Simulation summary

crystal & symmetry & system & method & remark & result & experiment \\
\hline
orthorhombic Zn2OCl2 & Fddd, #70 & +1.5% strain applied along the [001] axis & GGA-PBEsol & - & energy relative to the unstrained cell 1.163 meV/atom; uniaxial stress, positive in tension 1.472 GPa & - \\
rhombohedral Mn3TeO6 & R-3, #148 & - & GGA-PBEsol & - & magnetic moment 1.50 μB per atom & - \\
ZrTiO4 & Pmmm & +2.4% uniaxial strain along [010], other dimensions held & rSCAN & - & hole mass (harmonic mean over directions) 2.441 m_e & - \\
Zn5HgSe3Te3 & P3m1 & - & GGA-PBEsol & doubtful: the gap is so narrow that the bands may be inverted & hole mass (harmonic mean over directions) 0.124 m_e & - \\
hexagonal Zr2Ir2SnAl & P-6m2, #187 & with the lattice vectors of Zr2Ir2GaAl & HSE & - & density of states within about 0.2 eV of the Fermi level 0.433 states/eV per atom & - \\
tetragonal InTe & - & +1.6% strain applied along the [001] axis & HISS & - & computed smallest direct gap 0.530 eV; median energy of the optical transitions 3.504 eV & unstrained InTe (I4/mcm): band gap 0.22 eV (polycrystal, optical absorption) \\
tetragonal Ti4FeCo3 & I4/mmm, #139 & I4/mmm site ordering, fraction of unlike pairs = 42% & PET-OMat-S (machine-learned potential) & - & energy relative to the P4/mmm order 2.097 meV/atom & - \\
anti-CdCl2-type Cs2O & R-3m & - & GGA-PBEsol & - & volume 33.8 Å³ per atom & volume 33.10 Å³/atom (diffraction) \\
CrZrTaC3 & Imm2 & - & mBEEF & - & magnetic moment 0.44 μB per atom & - \\
rhombohedral La2Rh3Zn & R-3m, #166 & - & r²SCAN & - & lattice constant a 5.735 Å; lattice constant c 11.95 Å; density 9.540 g/cm³; mean distance to the nearest neighbour 2.691 Å & - \\
monoclinic Si6Sn5 & C2/c, #15 & - & GGA-PBEsol & - & density of states within about 0.4 eV of the Fermi level 0.462 states/eV per atom & - \\
cubic As4GeS8 & F-43m, #216 & - & r²SCAN & - & formation energy -0.14 eV per atom & - \\